At the GGA-PBEsol level, BiLi₂O₆V in R3, No. 146 (+2% biaxial strain in the (0001) plane) shows an a of 5.313 Å, a unit-cell edge length c of 13.98 Å, a mass per unit volume of 5.390 g/cc, a mean nearest-neighbour (NN) spacing of 1.941 Å, a distance from bismuth to the closest atom in its first coordination shell of 2.074 Å and a longest Bi–neighbour distance in the first coordination sphere of 2.229 Å.
At the PW91 level, AuCu₃Sn₄ in P2/m, No. 10 (+3% uniaxial strain along [100]) (remark: doubtful: the k-mesh, or the interpolation on it, may be too coarse) shows an electronic DOS in a window of about ±0.2 eV centered on the Fermi energy of 0.335 states/eV per atom.
At the SCAN level, O₆PbSr₂Zr in P4mm, No. 99 (remark: doubtful) shows a hole eff. mass (directional harmonic avg.) of 1.488 m_0.
According to r²SCAN+D4, β-Si3N4 in P63/m (started as P63/m) (remark: doubtful: it includes the strain energy of another functional's geometry) has an E_f of -1.39 eV/atom. As measured, it has a formation enthalpy of -828 kJ/mol, or -1.226 eV/atom (powder, 298.15 K, fluorine combustion calorimetry).
At the PBE+D3 level, cubic K2SiF6 in Fm-3m (+1.6% uniaxial strain along [001], other dimensions held) shows an effective mass of electrons of 0.57 m_0.
According to GGA-PBEsol, ordered Na₀.₅Li₀.₅Ta₀.₅Nb₀.₅O₃ in R3, No. 146 has a K0 of 107 GPa.
According to GW (G0W0@PBE), bismuth telluride chloride in P6₃mc, No. 186 has a computed minimum vertical band gap of 1.766 eV. In experiments on it, the band gap is 0.77 eV (an absorption edge that doping may raise slightly, at 5 K, by infrared transmission, on thin flakes).
At the r²SCAN level, NRuW in P4/nmm, No. 129 (+2.4% uniaxial strain along [100]) shows a unit-cell edge length c of 8.620 Å, a mass per unit volume of 14.25 g/cc, a mean nearest-neighbour (NN) spacing of 2.305 Å, a distance from nitrogen to the closest atom in its first coordination shell of 2.127 Å, a longest N–neighbour distance in the first coordination sphere of 2.217 Å and an average lateral strain of -0.718 %.
According to GGA-PBE, AgMo in Pm3̄m, No. 221 has an electronic DOS in a window of about ±0.2 eV centered on the Fermi energy of 1.331 states/eV per atom.
At the LDA level, CrMnO₄ in Cmmm, No. 65 shows a net magnetization of 0.14 μB per atom. When Mn0.5Cr0.5O2 (alloy, orthorhombically distorted rutile, CaCl2 type, Pnnm) is measured, the saturation moment per atom is 0.107 μB.
According to GGA-PBE, FeSTe in P2₁/c, No. 14 has a distance from tellurium to the closest atom in its first coordination shell of 2.464 Å and a longest Te–neighbour distance in the first coordination sphere of 2.742 Å.
According to GGA-PBEsol, Mn9InGa2 in P-62m (+2% biaxial strain in the (0001) plane) (remark: doubtful) has a net magnetization of 0.33 μB per atom.
According to rev-vdW-DF2, CMoN₂Ta₂ in Amm2, No. 38 has a volume per atom of 11.3 Å³/atom.
According to PET-MAD-S 1.6 (machine-learned potential), AlB₅N₆ in Cm, No. 8 (-2.4% biaxial strain in the (100) plane) has a strain energy per atom of 19.06 meV atom⁻¹ and a mean biaxial stress (tension positive) of -19.91 GPa.
At the r²SCAN level, cobalt monosilicide in Fm3̄m, No. 225 shows an electronic DOS in a window of about ±0.2 eV centered on the Fermi energy of 0.648 states/eV per atom and a Fermi-surface average of vF of 4.888 10⁵ m/s.
According to GGA-PBEsol, BaMn₂P₂ in I4/mmm, No. 139 (remark: not the ground state) has a volume per atom of 18.4 Å³/atom. In the lab, it shows a volume of 21.29 Å³/atom (diffraction).
According to LDA, rock-salt VC in Fm-3m (at 5 GPa) has a computed band gap of 0.00 eV. In the lab, VC (NaCl type, Fm-3m) at ambient pressure shows a band gap of 0 eV (a metal, no gap).
According to LDA, GeMgO₂ in P4mm, No. 99 (at 6 GPa) (remark: doubtful) has an effective mass of electrons of 0.98 m_0.
According to GGA-PBE, AsGa₃P₂ in I4̄m2, No. 119 has an effective mass of electrons of 0.07 m_0.
According to GGA-PBE, CrMo₂N₄V in P3̄m1, No. 164 (-1.2% biaxial strain in the (0001) plane) (remark: doubtful) has a volume per atom of 9.1 Å³/atom.
At the r²SCAN level, 4H-zinc(II) sulfide shows a computed minimum vertical band gap of 2.827 eV. When it is measured, the band gap is 3.85 eV (4H).
According to GGA-PBE, GaNiSm in Pnma, No. 62 has an a of 7.021 Å, a lattice constant b of 4.379 Å and a unit-cell edge length c of 7.332 Å.
At the PBE0 level, MnPS3 in C2/m (+0.75% uniaxial strain along [010]) shows a computed minimum vertical band gap of 3.737 eV. When unstrained MnPS3 (C2/m) is measured, the band gap is 3.0 eV.
At the GGA-PBEsol level, AlAsGa₂Sb₂ in P3m1, No. 156 (+1.5% biaxial strain in the (0001) plane) shows a lowest optical phonon frequency at Γ (imaginary shown as negative) of 41.12 1/cm.
According to r²SCAN+SOC, B2 AuZn has an electronic DOS in a window of about ±0.2 eV centered on the Fermi energy of 0.225 states/eV per atom and a Fermi-surface average of vF of 14.90 10⁵ m/s.
At the HSE06@PBE level, GeO₆Si₂ in C222, No. 21 (+0.5% uniaxial strain along [100]) shows a computed minimum vertical band gap of 6.746 eV.
According to GGA-PBE, GaInO₇Zn₄ in P6₃/mmc, No. 194 (-2.4% biaxial strain in the (0001) plane) has a strain energy per atom of 11.48 meV atom⁻¹ and a mean biaxial stress (tension positive) of -6.525 GPa.
At the PET-OMat-S (machine-learned potential) level, zirconium mononitride in P6₃/mmc, No. 194 (+1.5% biaxial strain in the (10-10) plane) shows a strain energy per atom of 7.854 meV atom⁻¹ and a mean biaxial stress (tension positive) of 6.849 GPa.
According to r²SCAN, 2H-carborundum in P6₃mc, No. 186 (started as wurtzite) (remark: doubtful: it includes the strain energy of another functional's geometry) has a ΔE relative to P6̄m2 of -505.6 meV atom⁻¹.
At the GGA-PBE level, a sheet of GePb₃SSe₂Te shows an a of 4.334 Å, a lattice constant b of 8.704 Å, a mean nearest-neighbour (NN) spacing of 2.755 Å, a vertical distance between the top and bottom atoms of 3.148 Å, a distance from lead to the closest atom in its first coordination shell of 2.797 Å and a longest Pb–neighbour distance in the first coordination sphere of 3.210 Å.
According to PW91, VIr2NiSi4 in P4/mmm has an electronic DOS in a window of about ±0.2 eV centered on the Fermi energy of 0.414 states/eV per atom.
According to HSE06@PBE, InGa2AlO6 in R3 (+3.38% shear strain between [0001] and [11-20]) has a computed band gap of 4.31 eV.